Crystal & Symmetry & System & Theory & Remark & Result & expt. \\
\hline
ZnIn2SiN4 & Pc & - & r2SCAN meta-GGA & - & electron density-of-states effective mass 0.19 m_0; valence-band DOS effective mass 1.74 m_0; closest approach in energy of the next band to the lowest conduction band in the vicinity of the CBM 2.44 eV; m*$_e$ along the lightest axis 0.19 m_0; electron effective mass in the heaviest direction 0.21 m_0; abs(E$_c$↑ − E$_c$↓) 0.00 eV & - \\
Li$_6$Cd$_5$SnSb$_4$ & No. 82 & - & r²SCAN+rVV10 & - & static ε$_r$ 23 & - \\
VW4 & R-3m & - & r2SCAN meta-GGA & - & shear modulus G 135 GPa; Young's modulus E 351 GPa & - \\
K$_3$Co$_8$Te$_8$ & No. 123 & - & r2SCAN meta-GGA & the magnetic order is undecided & magnetic moment per atom 0.0 μ_B/atom & - \\
Ca$_2$InGa & No. 225 & spin-orbit: if heavy & linear response in r²SCAN & - & r2SCAN e-ph coupling parameter λ (incl. SOC correction, if any) 0.75 & - \\
FePd$_2$Be$_{15}$ & No. 156 & - & GGA-PBEsol & - & crystal density 4.37 g/cm³; energy above the convex hull of competing phases 15 meV atom⁻¹; Fermi-level density of states 0.28 per eV per atom & - \\
Tl$_2$WO$_4$ (thallium tungstate) & No. 62 & - & r²SCAN, without spin-orbit coupling, over all directions & - & electron effective mass m* 0.77 m_0 & - \\
Ni4Ta2O9 & P-3c1 & - & Boltzmann equation in r²SCAN+U & without scattering by spins & lattice thermal conductivity anisotropy κ$_{max}$/κ$_{min}$ at 300 K (r2SCAN+U, BTE) 1.01; lattice thermal conductivity along the least conductive direction at 300 K (BTE, r2SCAN+U) 8.11 W m-1 K-1; average lattice thermal conductivity at 300 K from the Boltzmann transport equation with r2SCAN+U 8.17 W m-1 K-1 & - \\
HgAsO$_2$ & No. 14 & gap: G0W0, wavelength: 193, period: 100, width: 30, height: 150 & Meep, on r²SCAN+rVV10 with the gap of G₀W₀@r²SCAN & - & wire-grid polarizer extinction ratio at 193 nm 35.0 dB; wire-grid transmission for the passed polarisation at 193 nm 24 % & - \\
GeTe$_3$O$_8$ & No. 206 & - & r2SCAN meta-GGA & - & magnetic moment per atom 0.0 μ_B/atom & - \\
HfTiBe$_2$Si$_2$ & No. 164 & - & r2SCAN meta-GGA & - & r2SCAN square-wire resistivity ρ (w = 8 nm, T = 300 K) 46.0 μΩ-cm & - \\
MgBe$_4$Te$_4$S & No. 160 & - & r²SCAN+rVV10 & - & crystal density 4.45 g/cm³; energy above the convex hull of competing phases 32 meV atom⁻¹; cohesive energy of the solid 3.74 eV/atom & - \\
Li2BaY4Te6 & R3m & - & r2SCAN meta-GGA & - & bulk modulus K 49 GPa & - \\
Ni$_5$Ag$_7$Zn$_2$Al$_2$Ge$_2$ & No. 123 & - & r2SCAN meta-GGA & - & formation energy from the elements -0.2 eV/atom & - \\
Be2PoTe & I-42d & - & HSE06 hybrid DFT & - & calculated lowest direct bandgap 2.36 eV; crystal density 6.25 g/cm³; energy above the convex hull of competing phases 3 meV atom⁻¹ & - \\
Magnéli phase Ti$_5$O$_9$ & - & - & r²SCANh & - & atomic volume 11 Å³/atom & volume 10.61 Å³/atom (diffraction) \\
Hf$_3$Zr$_4$GeO$_{16}$ & No. 111 & wavelength: 506 & HSE06 with independent particles, at long wavelengths & - & HSE06 independent-particle refractive index in the long-wavelength limit 2.06; static birefringence Δn (HSE06, IPA) 0.055 & - \\
Mg$_4$Nb$_2$WO$_{12}$ & No. 148 & - & r2SCAN meta-GGA & - & crystal density 5.42 g/cm³; energy above the convex hull of competing phases 47 meV atom⁻¹; cohesive energy of the solid 6.09 eV/atom & - \\
NaLi$_5$Zn$_3$S$_6$ & No. 157 & - & r²SCAN, for one domain at 0 K & - & absolute c-axis piezoelectric strain coefficient d$_{33}$ 15.4 pC/N & - \\
LuBiO$_4$ & No. 65 & - & r2SCAN meta-GGA & - & crystal density 8.93 g/cm³; energy above the convex hull of competing phases 27 meV atom⁻¹; cohesive energy of the solid 5.15 eV/atom & - \\
LaAlO$_3$ (lanthanum aluminate) & No. 74 & - & r2SCAN meta-GGA & - & crystal density 6.51 g/cm³; energy above the convex hull of competing phases -69 meV atom⁻¹; cohesive energy of the solid 6.83 eV/atom & LaAlO3 (rhombohedral perovskite, R-3c): density 6.51 g/cm³ \\
NiPt$_3$P$_8$ & No. 148 & - & HSE06 hybrid DFT & - & calculated E$_{gap}$ 0.6 eV & - \\
SnMo$_2$O$_6$ & No. 14 & - & r²SCAN+U & - & bulk modulus K 229 GPa & - \\
Ga$_3$GeO$_6$ & No. 206 & - & r2SCAN meta-GGA & - & width of the transparency window above the lowest plasmon 0.51 eV; spectral width of the hyperbolic region 0.00 eV; C* 38; CIE 1976 lightness (L*) 48; a* value 22; color coordinate b* 30 & - \\